First-principles data

Pt2Ni2GeSi3 (space group P4mm), +2% biaxial strain in the (001) plane
functional: PET-OMat-S (machine-learned potential)
average volume per atom: 14.2 Å^3/atom

In$_3$GaTe$_2$Se$_2$ (space group P3m1), uniaxial [1$\bar{1}$00] strain of -4.5%, laterally clamped
functional: PBE+D3(BJ)
lowest optical-branch frequency at the BZ center (negative for an imaginary mode): 18.06 cm^-1

SnGeSeTe (space group Pmm2)
functional: r²SCAN
lowest optical-branch frequency at the BZ center (negative for an imaginary mode): 21.61 cm^-1

KPb$_2$SbF$_2$ (space group P$\bar{6}$m2), pressure: 2 GPa
functional: PBEsol
average volume per atom: 23.2 Å^3/atom

zinc-blende gallium monoarsenide (space group F$\bar{4}$3m)
functional: PBE+D3(BJ)
bulk modulus: 69 GPa
experimental value: bulk modulus 75 GPa (cubic)

wurtzite CdS (space group P63mc), +2.4% biaxial strain in the (0001) plane
functional: PBEsol
calculated energy band gap: 1.01 eV
experimental value: unstrained CdS (P63mc): band gap 2.58 eV (at 1.3 K)

orthorhombic Ba2SiO4 (space group Pnma), at 3 GPa
functional: PBE
electron effective mass: 0.65 m_e

beta-Si3N4 (space group P63/m), started as P63
functional: vdW-DF2
E$_f$: -1.17 eV per atom
experimental value: formation enthalpy -828 kJ/mol (powder, 298.15 K, fluorine combustion calorimetry)

Hf2ZrSiSe8 (space group Cm)
functional: MACE-MPA-0 (machine-learned potential)
E$_f$: -0.90 eV per atom

CoCu$_2$Al (space group P2/m)
functional: PBE
average volume per atom: 12.0 Å^3/atom

type-VIII clathrate elemental silicon, pressure: 0.5 GPa
functional: PBE
directional harmonic mean hole mass ⟨1/m$_h$*⟩⁻¹: 0.417 m_e
experimental value: Si (phase not stated) at ambient pressure: hole mass 0.16 m_e (smallest effective mass)

Hf$_4$CN$_3$ (space group C2/m), biaxial ε$_∥$ = -1.5%, (001) plane
functional: PBE
calculated energy band gap: 0.00 eV

alpha-quartz silicon(IV) oxide (space group P3$_2$21), biaxial ε$_∥$ = +3%, (0001) plane
functional: PBEsol+D3(BJ)-ATM
average volume per atom: 13.0 Å^3/atom
experimental value: unstrained SiO2 (P3221): volume 13.03 Å³/atom (diffraction)

ordered InP$_{0.5}$Sb$_{0.5}$ (space group Pmm2)
functional: PBE
E$_f$: -0.13 eV per atom

KO$_3$Br (space group R3m)
functional: r²SCAN
directional harmonic mean hole mass ⟨1/m$_h$*⟩⁻¹: 1.456 m_e

CsNaSeO4 (space group P-3m1)
functional: HSE06@PBE
calculated energy band gap: 5.42 eV

Pb$_2$Se$_2$VO$_8$Cl (space group P2$_1$), shear strain of +0.75% between the [010] and [100] directions
functional: r²SCAN
remark: doubtful
electron effective mass: 1.91 m_e

TiZr$_2$O$_6$ (space group Immm), pressure: 4 GPa
functional: PBEsol
lattice constant a: 3.524 angstrom
b: 4.955 angstrom
length of lattice vector c: 10.44 angstrom
volumetric mass density: 5.943 g/cc
average nearest-neighbor distance: 2.105 angstrom
Ti-site bond length averaged over the 8 nearest neighbours: 2.100 angstrom

BaMg$_2$P$_2$ (space group P$\bar{3}$m1), biaxial ε$_∥$ = +1.5%, (0001) plane
functional: optB88-vdW
directional harmonic mean hole mass ⟨1/m$_h$*⟩⁻¹: 0.339 m_e
elastic strain energy: 2.714 meV per atom
mean in-plane stress σ$_∥$ (positive = tensile): 1.665 GPa

Ti$_3$Al$_5$ (space group Pmmm), biaxial ε$_∥$ = +3%, (010) plane
functional: PBEsol
lattice constant a: 3.998 angstrom
b: 3.907 angstrom
length of lattice vector c: 8.297 angstrom
volumetric mass density: 3.568 g/cc
average nearest-neighbor distance: 2.780 angstrom
shortest Al–X distance (X in the first shell): 2.758 angstrom

CaTlInN2 (space group Cm)
functional: PET-OMat-S (machine-learned potential)
average volume per atom: 17.2 Å^3/atom

InGaBSb$_3$ (space group Imm2)
functional: PET-MAD-S 1.6 (machine-learned potential)
average volume per atom: 26.7 Å^3/atom

NaMn$_2$InTe$_4$ (space group I$\bar{4}$2m), uniaxial [110] strain of +4.5%, laterally clamped
functional: r²SCAN
net magnetic moment μ: 0.00 μB/atom

diantimony tritelluride (space group R$\bar{3}$m), -4.5% biaxial strain in (0001), no Poisson relaxation
functional: MACE-MPA-0+D3(BJ) (machine-learned potential)
elastic strain energy: 38.37 meV per atom
mean in-plane stress σ$_∥$ (positive = tensile): -4.759 GPa